{"compound": "Ba3CoNbO7", "space_group": "Aea2", "method": "PBE+U", "magnetization M [Bohr magnetons per atom]": 0.0}
{"compound": "Ta4N5", "space_group": "I4/m", "system": "(110)-plane biaxial strain: +2%, cell clamped out of plane", "method": "DFT-PBE", "DOS near EF (about ±0.2 eV) [states/eV per atom]": 0.178}
{"compound": "Nb6Ni16Si7", "space_group": "Fm-3m", "method": "DFT-PBE", "atomic volume [Å3/atom]": 12}
{"compound": "LuYO3", "space_group": "P3m1", "system": "pressure: 10 GPa", "method": "PW91", "harmonic mean of the directional hole effective masses [mₑ]": 0.935}
{"compound": "CuTaS3", "space_group": "Pnma", "system": "-2.25% uniaxial strain along [001]", "method": "PBE0", "remark": "doubtful: the step to a band edge, which was taken from another method's bands, may not hold here", "calculated lowest direct band-gap energy E_dir [eV]": 1.669, "measured": "unstrained CuTaS3 (Pnma): band gap 1.24 eV (photoluminescence)"}
{"compound": "WNbS4", "space_group": "P-6m2", "method": "rev-vdW-DF2", "DOS near EF (about ±0.2 eV) [states/eV per atom]": 0.435}
{"compound": "Ga2PAs", "space_group": "Pmn21", "system": "biaxially strained by +2% in the (001) plane", "method": "DFT-PBEsol", "remark": "doubtful", "static εr": 15}
{"compound": "aluminum antimonide", "method": "DFT-PBE", "calculated band gap [eV]": 1.2, "measured": "band gap 1.6 eV"}